DFT results

[r2SCAN] Co5NiAl2 in I4/mmm: cell volume per atom = 11 Å^3/atom
[r2SCAN] rhombohedral CaAl₂B₂O₇ in R32 (remark: without LO-TO splitting): top zone-centre optical mode = 1288 cm-1
[r2SCAN] rhombohedral SbP₃ in R3: length of lattice vector a = 8.462 Å, unit cell dimension c = 4.489 Å, mass density = 3.842 g/cc, average distance from each atom to its closest neighbor = 2.320 Å, average distance from Sb to its 3 nearest neighbors = 2.608 Å
[PBEsol] monoclinic Cs₂NaTaTeSe₃ in Cm: low-frequency dielectric constant = 8
[PBEsol] monoclinic MgBe₂Te₃ (magnesium beryllium telluride) in Cc: low-frequency dielectric constant = 9
[r2SCAN] trigonal silicon disulfide in P3₂21: lowest zone-center optical phonon frequency (negative if imaginary) = 64.25 cm-1, mean electronic dielectric constant ε∞ = 5.389, static refractive index n(0) averaged over directions = 2.321, optical birefringence (extraordinary minus ordinary) = 0.117
[PBEsol] trigonal CaZn₂P₂ (calcium zinc phosphide) in P-3m1, ε_[11-20] = +4.5%, uniaxial: lowest zone-center optical phonon frequency (negative if imaginary) = 84.73 cm-1, isotropic average of the lattice thermal conductivity tensor at 300 K = 5.615 W/(m·K), lattice thermal conductivity perpendicular to the c axis at 300 K = 6.178 W/(m·K), κL along the c axis at 300 K = 4.489 W/(m·K), isotopically pure lattice thermal conductivity κ_pure at 300 K, averaged over x, y and z = 5.773 W/(m·K); vs measured: unstrained CaZn2P2 (P-3m1): thermal conductivity 3.3 W/(m K) (295 K, experimental lattice thermal conductivity)
[HSE06] monoclinic TaNb₅N₃ (tantalum niobium nitride) in Cm: DOS near EF (about ±0.2 eV) = 0.291 states/eV per atom
[AM05] Hf2SnBi3 in P-4m2: DOS near EF (about ±0.4 eV) = 0.419 states/eV per atom
[PBEsol] tetragonal Rh₂CuGe (rhodium copper germanide) in P4/mmm: elastic tensor component C13 = 192.5 GPa, elastic tensor component C33 = 294.3 GPa, elastic tensor component C44 = 104.6 GPa, νH = 0.357, speed of sound (longitudinal, polycrystalline) = 5.424 km s⁻¹, speed of sound (shear waves, polycrystal) = 2.556 km s⁻¹
[GFN1-xTB (tight binding)] orthorhombic Ga₃AlSbAs₃ in Pmm2: isotropic shear modulus μ (Hill approximation) = 22.05 GPa, Hill-averaged Young's modulus = 58.82 GPa, νH = 0.334, theoretical Vickers hardness (Hv, empirical model) = 3.330 GPa, speed of sound (longitudinal, polycrystalline) = 4.233 km s⁻¹, speed of sound (shear waves, polycrystal) = 2.115 km s⁻¹
[HSE06] hexagonal Sc₂CSb in P6₃/mmc (remark: without LO-TO splitting): top zone-centre optical mode = 533 cm-1